First-principles data

1. zincblende ZnTe: an optimally tuned hybrid with spin-orbit coupling calculated band gap 2.35 eV; vs experiment: band gap = 2.39 eV (2 K)
2. hexagonal ScCd3 (P6_3/mmc, #194): r2SCAN+rVV10 calculated band gap 0.00 eV
3. Ba3As2P (P-62m): G0W0 with spin-orbit coupling calculated band gap 1.23 eV
4. monoclinic Cu2ZnSiSe2S2 (Pc, #7): hybrid DFT (HSE06) calculated band gap 2.59 eV
5. monoclinic Zr12Ta12C18F (C2/m, #12), spin polarisation off: DFT (r2SCAN) calculated band gap 0.00 eV
6. orthorhombic BiOS (Cmce, #64): optB86b-vdW calculated band gap 0.38 eV
7. cubic Pb3SnTe4 (Pm-3m, #221): hybrid DFT (HSE06) (remark: without spin-orbit coupling) calculated band gap 0.36 eV
8. tetragonal AgAl3As2Te2 (P-4m2, #115): DD-RSH-CAM with spin-orbit coupling calculated band gap 1.70 eV